We ran PBEsol on Rb2GeClBr3 (Immm, No. 71) (remark: without LO-TO splitting) and found that its top optical phonon is 126 cm⁻¹.
We ran HSE06 on AlBAs2 (P-4m2, No. 115) (biaxially strained by -0.75% in the (001) plane) and found that its lowest optical phonon at the zone centre (negative if imaginary) is 80.55 cm⁻¹.
When ZrRuNiZn (Pmmm) is calculated with rSCAN, the density of states within about 0.2 eV of the Fermi level is 0.197 states/eV per atom and the mean Fermi velocity is 4.688 10⁵ m/s.
We ran r2SCAN on Sc6Sn2N (Fm-3m) and found that its density is 4.771 g/cm³, its mean distance to the nearest neighbour is 2.420 Å, its lattice constant a is 8.986 Å and its mean distance from the N site to its 6 nearest neighbours is 2.203 Å.
We ran HISS+SOC on YTi2 (R-3m, No. 166) (using the YSc2 cell parameters) and found that its calculated band gap is 0.0 eV.
When In3GaAlSb5 (R3m) is calculated with r2SCAN, the volume is 33 Å³ per atom.
When TeSe2 (C2) is calculated with r2SCAN+rVV10 (remark: doubtful: it relaxed to a cell whose proportions differ from the given one's by over 8%), the energy of formation is 0.0 eV per atom.
We ran MACE-MPA-0 (machine-learned potential) on NiCu3Ag2 (P-3m1, No. 164) and found that its energy of formation is 0.1 eV per atom.
We ran r2SCAN on ZrPd5As (P4/mmm, No. 123) and found that its energy of formation is -0.7 eV per atom.
When ordered Mg0.25Cd0.75S0.75Se0.25 (P3m1, No. 156) (+2.4% biaxial strain parallel to (0001), zero out-of-plane strain) is calculated with PBEsol (remark: without LO-TO splitting), the top optical phonon is 299 cm⁻¹.
We ran MACE-MPA-0 (machine-learned potential) on YZnSn2 (P4/nmm, No. 129) (remark: without LO-TO splitting) and found that its top optical phonon is 169 cm⁻¹.
We ran r2SCAN+D3(BJ) on N (Immm, No. 71) (at 1.5 gigapascals) and found that its calculated band gap is 7.2 eV. In experiments on N2 (Pa-3), the optical gap is 8.5 eV (film, 6 K, VUV absorption).